Computed values

[DFT (PBEsol)] Y₂O₃ (yttrium sesquioxide) [R3̄c, no. 167]: C44 = 65.72 GPa, highest zone-center phonon frequency of the computed cell = 578.3 1/cm, Poisson's ratio (Voigt–Reuss–Hill average) = 0.308, isotropic aggregate V_P = 6.663 km/s, shear sound speed (polycrystalline) = 3.510 km/s, Debye temperature from elastic constants = 481.7 K [observed: Y2O3 (Ia-3): Poisson's ratio = 0.3 (polycrystal, 99.99% dense, ultrasonic pulse-echo), longitudinal speed of sound = 6.88 km/s (at room temperature, by a pulse-echo method, on a polycrystal), transverse speed of sound = 3.712 km/s (polycrystal, 99.7% dense, ultrasonic); Y2O3 (cubic, Ia-3): Debye temperature = 465 K (single crystal)]